IrNi3Si2 (P-3m1) by DFT (LDA) => computed bandgap energy 0.00 eV
ordered Sn$_{0.125}$Si$_{0.375}$Ge$_{0.5}$ (No. 25), +2% biaxial strain parallel to (001), zero out-of-plane strain by GFN1-xTB (tight binding) => strain energy per atom 9.407 meV atom⁻¹, average in-plane normal stress (+ tensile, − compressive) 2.961 GPa
Hg$_{2}$ZnTe$_{3}$ (No. 5), +2% biaxial strain parallel to (001), zero out-of-plane strain by DFT-PBE (remark: doubtful) => reciprocal of the direction-averaged inverse hole effective mass 0.552 m0
BaHF (No. 216) by HSE06@PBE => computed bandgap energy 4.88 eV
cubic SrSnO$_{3}$, uniaxial [001] strain of -2% by PET-MAD-S 1.6+D3(BJ) (machine-learned potential) => strain energy per atom 5.327 meV atom⁻¹, uniaxial normal stress (compression negative) -6.591 GPa
Y$_{2}$Li$_{2}$MgSn (No. 187) by DFT (LDA) => average DOS within approximately ±0.2 eV of the Fermi level 0.939 states/eV per atom
SiO$_{2}$ (No. 139), +1% equibiaxial strain in (001) by HSE06@PBE => computed direct gap E$_{g}$,dir 7.144 eV; vs measured: unstrained SiO2 (P42/mnm): optical gap = 8.75 eV (single crystal, 290 K, optical absorption threshold)
ordered Co$_{2}$Hf$_{0.5}$Ti$_{0.5}$Ge$_{2}$ (No. 65) by DFT (r2SCAN) => cell volume per atom 14.0 A^3/atom